Calculated properties

[SevenNet-0 (machine-learned potential)] KNi2TeSe [Cmcm, No. 63]: highest Γ-point phonon frequency of the simulation cell = 257.5 cm^-1
[PET-OMAD-S (machine-learned potential)] ordered SrSnSe1.5S0.5 [Cm, No. 8]: highest Γ-point phonon frequency of the simulation cell = 192.7 cm^-1, formation energy referenced to the Cm phases of SrSnS2 and SrSnSe2 = -3.497 meV atom⁻¹
[MACE-MPA-0 (machine-learned potential)] Ta6WCo5 [Immm, No. 71] (remark: not the ground state): highest Γ-point phonon frequency of the simulation cell = 189.4 cm^-1
[PET-OMat-S (machine-learned potential)] Ba4SnTe3S12 [Pm, No. 6]: highest Γ-point phonon frequency of the simulation cell = 354.0 cm^-1
[GGA-PBEsol] Cs2TaBr2Cl2I2 [Fmmm]: highest Γ-point phonon frequency of the simulation cell = 299.6 cm^-1, formation energy referenced to the I4/mmm phases of Cs2TaCl4I2 and Cs2TaBr4I2 = 0.451 meV atom⁻¹, VRH shear modulus G = 6.29 GPa, Hill-averaged Young's modulus = 15.84 GPa, VRH Poisson's ratio = 0.259, longitudinal sound velocity v_l (polycrystalline) = 2.020 km s⁻¹
[PET-OMat-S (machine-learned potential)] Mo8C3P [P422, No. 89]: highest Γ-point phonon frequency of the simulation cell = 580.9 cm^-1
[SevenNet-0 (machine-learned potential)] ordered Ba0.5Sr0.5NiZnGe2 [C222, No. 21]: highest Γ-point phonon frequency of the simulation cell = 172.2 cm^-1, formation energy referenced to the I-4m2 phases of SrNiZnGe2 and BaNiZnGe2 = 3.056 meV atom⁻¹
[r²SCAN] ordered Al0.5Ga0.5P0.25Sb0.75 [Amm2, No. 38]: highest Γ-point phonon frequency of the simulation cell = 383.1 cm^-1
[HSE] MnCuO2 [I4122]: highest Γ-point phonon frequency of the simulation cell = 705.8 cm^-1, largest single-site spin moment (m_max) = 3.411 Bohr magnetons [expt.: MnCuO2 (triclinic low-temperature crednerite (C-1 setting), P-1): ordered moment = 3.03 μB (for Mn, 4 K, neutron powder diffraction)]
[r²SCAN] HfZr2Fe6Al3 [Immm, No. 71] (remark: doubtful): highest Γ-point phonon frequency of the simulation cell = 296.6 cm^-1
[GGA-PBEsol] LiGaO2 [R3m, No. 160]: highest Γ-point phonon frequency of the simulation cell = 739.1 cm^-1
[SevenNet-l3i5 (machine-learned potential)] HgAlBSnO6 [R3, No. 146]: highest Γ-point phonon frequency of the simulation cell = 1081 cm^-1